Simulation summary

At the DFT-r2SCAN level, Rh₆ZrSi₄ (#187) shows an atomic volume of 14.1 Å^3/atom.

According to DFT-r2SCAN, ZnNa₂Se₂ (#122) has an atomic volume of 22.9 Å^3/atom.

At the DFT-r2SCAN level, NbTaBa₂O₆ (#225) shows an atomic volume of 13.8 Å^3/atom.

According to r2SCAN+rVV10, NiAs-type cobalt arsenide has an atomic volume of 13.3 Å^3/atom. Measurements on CoAs (Cmcm) find a volume of 13.43 Å³/atom (diffraction).

At the r2SCAN+rVV10 level, CdHg₃As₂I₂ (#26) shows an atomic volume of 32.8 Å^3/atom.

At the DFT-PBEsol level, Ga₂Mg₂La (#139) shows an atomic volume of 22.3 Å^3/atom.

According to DFT-r2SCAN, RhLiF₄ (#13) has an atomic volume of 10.9 Å^3/atom.

According to DFT-r2SCAN, SnPtRh (#62) has an atomic volume of 16.4 Å^3/atom.

At the DFT-r2SCAN level, ZnBaTe₂O₇ (#40) shows an atomic volume of 14.2 Å^3/atom. Measurements on ZnBaTe2O7 (Ama2) find a volume of 14.12 Å³/atom (296 K, diffraction).

According to DFT-r2SCAN, Sn₂MoNb₄Hf (#115) has an atomic volume of 18.7 Å^3/atom.

At the DFT-r2SCAN level, Mg₆ScCaB₄ (#156) shows an atomic volume of 16.8 Å^3/atom.

At the DFT-r2SCAN level, Bi₂LaLi₃ (#164) shows an atomic volume of 24.6 Å^3/atom. Experiment gives Bi2LaLi3 (P-3m1) a volume of 24.06 Å³/atom (200 K, diffraction).